First-principles data

LuGaF6 (Fm-3m); HSE; calculated bandgap: 8.9 eV
langasite-type Ba3Ga3NbO14Si2; HSE; calculated bandgap: 5.2 eV
FrDyCdSe3 (Cmcm); r²SCAN+rVV10 (remark: 4f levels left out); calculated bandgap: 2.5 eV
Rb3CuF5 (P4/mbm); HSE; calculated bandgap: 5.2 eV
Mn2FeRh (I-4m2); r²SCAN; calculated bandgap: 0.0 eV
monoclinic CrCuSe3Sr (P21/m); HSE; calculated bandgap: 1.0 eV
POF (P21); HSE; calculated bandgap: 5.2 eV
tetragonal AlPt3Si4Y2 (P-4m2); r²SCAN; calculated bandgap: 0.0 eV
trigonal InSiTe3 (P-31m); GW (G0W0 from r²SCAN); calculated bandgap: 1.1 eV
monoclinic B2F8Sr (C2/m); HSE; calculated bandgap: 10.8 eV
orthorhombic Ag2F7FeNi (Imma); HSE; calculated bandgap: 2.5 eV
tetragonal CoFe4V (P4/mmm); HSE; calculated bandgap: 0.0 eV
rock-salt IK; HSE; calculated bandgap: 5.0 eV [lab value: band gap = 6.2 eV (rocksalt)]
KLaS2 (R-3m); HSE; calculated bandgap: 3.5 eV [lab value: KLaS2 (R-3m): band gap = 3.82 eV (doped, band edge in photoluminescence excitation)]
Ba3P2O2S6 (P-3m1); HSE; calculated bandgap: 3.1 eV
hexagonal DyPdTl (P-62m); r²SCAN (remark: 4f levels left out); calculated bandgap: 0.0 eV
orthorhombic Rb3Se2TaTe2 (Fmm2); HSE; calculated bandgap: 2.4 eV
CaLaAgSe3 (Cmcm); HSE; calculated bandgap: 2.2 eV
tetragonal SeTl; HSE; calculated bandgap: 0.5 eV [lab value: band gap = 0.74 eV]
monoclinic C3H9AlCl2OSi (P21/c); HSE; calculated bandgap: 6.9 eV
orthorhombic AuH4Na3 (Pmn21); HSE; calculated bandgap: 2.8 eV
Fe2GeS4 (Pnma); HSE; calculated bandgap: 2.1 eV [lab value: band gap = 1.36 eV (direct)]
orthorhombic C2N4NaY (Pbcn); HSE; calculated bandgap: 5.0 eV
BaBiPtO6 (P312); r²SCAN; calculated bandgap: 0.0 eV
triclinic Cl8Cu2KMn (P-1); HSE; calculated bandgap: 1.6 eV
C10H10AgF6N4PS (P21212); r²SCAN+rVV10; calculated bandgap: 2.8 eV
tetragonal BiLaO4 (I41/a); GW (G0W0 from r²SCAN); calculated bandgap: 2.9 eV
orthorhombic Ga4SnTe7 (Pmn21); HSE; calculated bandgap: 1.6 eV
trigonal C9H16O (P31); HSE; calculated bandgap: 7.2 eV
monoclinic Br8Pb2RbU (P2/m); HSE; calculated bandgap: 2.1 eV
monoclinic CuGa2La8 (C2/m); r²SCAN; calculated bandgap: 0.0 eV
RbCoFeF6 (P-1); HSE; calculated bandgap: 2.6 eV